First-principles data

HSE06 run on KO₃ (potassium ozonide) in P2₁ finished: volume per atom = 16.0 A^3/atom; vs expt.: KO3 (I4/mcm): volume = 16.35 Å³/atom (diffraction)
LDA run on Li3LuSc2Te6 in P-31m finished: volume per atom = 24.3 A^3/atom